{"compound": "Cs4Ca4AsPSb2", "space_group": "Fmm2", "method": "r²SCAN", "lattice constant a [Å]": 10.58, "lattice constant b [Å]": 10.58, "lattice constant c [Å]": 17.14, "density [g/cm³]": 3.607, "mean distance to the nearest neighbour [Å]": 3.285}
{"compound": "ZrPd₆Ga", "space_group": "Amm2, no. 38", "system": "+1.5% (001) biaxial strain", "method": "r²SCAN", "lattice constant a [Å]": 7.967, "lattice constant b [Å]": 5.686, "lattice constant c [Å]": 16.56, "density [g/cm³]": 10.62, "mean distance to the nearest neighbour [Å]": 2.732, "shortest distance from Pd to its first shell of neighbours [Å]": 2.644}
{"compound": "HfWO5", "space_group": "Pm", "system": "-1% biaxial strain in the (001) plane", "method": "r²SCAN", "lattice constant a [Å]": 6.341, "lattice constant b [Å]": 3.737, "lattice constant c [Å]": 7.464, "density [g/cm³]": 8.306, "mean distance to the nearest neighbour [Å]": 1.885, "shortest distance from Hf to its first shell of neighbours [Å]": 1.938}
{"compound": "Br (elemental bromine)", "space_group": "Cmce, no. 64", "method": "rVV10", "lattice constant a [Å]": 6.837, "lattice constant b [Å]": 4.170, "lattice constant c [Å]": 8.646, "density [g/cm³]": 4.306, "mean distance to the nearest neighbour [Å]": 2.444, "shortest distance from Br to another atom [Å]": 2.444, "experiment": "a = 6.567, b = 4.468, c = 8.694 Å (5 K, neutron powder profile refinement, on the paper's own axes), density = 4.05 g/cm³ (solid)"}
{"compound": "CsVAs₂O₇", "space_group": "C2, no. 5", "method": "r²SCAN", "lattice constant a [Å]": 7.590, "lattice constant b [Å]": 8.560, "lattice constant c [Å]": 6.303, "density [g/cm³]": 3.614, "mean distance to the nearest neighbour [Å]": 1.845, "β of the conventional cell [°]": 90.52}
{"compound": "LaY3Co2In2", "space_group": "Cm", "system": "+1% biaxial strain in the (001) plane", "method": "r²SCAN", "lattice constant a [Å]": 15.14, "lattice constant b [Å]": 3.762, "lattice constant c [Å]": 7.025, "density [g/cm³]": 6.259, "mean distance to the nearest neighbour [Å]": 2.640, "shortest distance from La to its first shell of neighbours [Å]": 2.497}
{"compound": "SrO (strontium monoxide)", "space_group": "Pm-3m, no. 221", "method": "HSE", "lattice constant a [Å]": 3.108, "density [g/cm³]": 5.732, "mean distance to the nearest neighbour [Å]": 2.691, "shortest distance from Sr to its first shell of neighbours [Å]": 2.691, "longest distance from Sr to its first shell of neighbours [Å]": 2.691, "experiment": "SrO (rock-salt, Fm-3m): density = 5.1 g/cm³"}
{"compound": "TiZrPtS₆", "space_group": "P3m1, no. 156", "system": "under 3 GPa pressure", "method": "r2SCAN+D3(BJ)", "lattice constant a [Å]": 3.511, "lattice constant c [Å]": 15.93, "density [g/cm³]": 5.141, "mean distance to the nearest neighbour [Å]": 2.443, "shortest distance from Ti to its first shell of neighbours [Å]": 2.433, "longest distance from Ti to its first shell of neighbours [Å]": 2.437}
{"compound": "NiPtBi3", "space_group": "P21/m", "system": "at 6 GPa", "method": "r²SCAN", "lattice constant a [Å]": 7.492, "lattice constant b [Å]": 3.921, "lattice constant c [Å]": 7.507, "density [g/cm³]": 13.37, "mean distance to the nearest neighbour [Å]": 2.684, "shortest distance from Pt to its first shell of neighbours [Å]": 2.761}
{"compound": "AsFCl2", "space_group": "Cm", "method": "rev-vdW-DF2", "lattice constant a [Å]": 6.016, "lattice constant c [Å]": 4.228, "density [g/cm³]": 2.729, "mean distance to the nearest neighbour [Å]": 2.019, "β of the conventional cell [°]": 132.0}
{"compound": "Ag₃AsO₄ (trisilver arsenate)", "space_group": "C2/c, no. 15", "method": "r²SCAN", "lattice constant a [Å]": 10.13, "lattice constant b [Å]": 4.988, "lattice constant c [Å]": 10.31, "density [g/cm³]": 6.527, "mean distance to the nearest neighbour [Å]": 1.905, "β of the conventional cell [°]": 115.4, "experiment": "Ag3AsO4 (P-43n): density = 6.657 g/cm³ (298 K)"}
{"compound": "BaTi₂O₅ (BT2)", "space_group": "Pnma, no. 62", "system": "ε_[010] = +1.6%, uniaxial", "method": "r²SCAN", "lattice constant a [Å]": 10.21, "lattice constant b [Å]": 3.987, "lattice constant c [Å]": 10.87, "density [g/cm³]": 4.702, "mean distance to the nearest neighbour [Å]": 1.940, "shortest distance from Ba to its first shell of neighbours [Å]": 2.726, "experiment": "BaTi2O5 (Pnma): a = 10.238, b = 3.927, c = 10.928 Å (diffraction, on the paper's own axes); unstrained BaTi2O5 (monoclinic, C2): density = 5.2 g/cm³ (single crystal)"}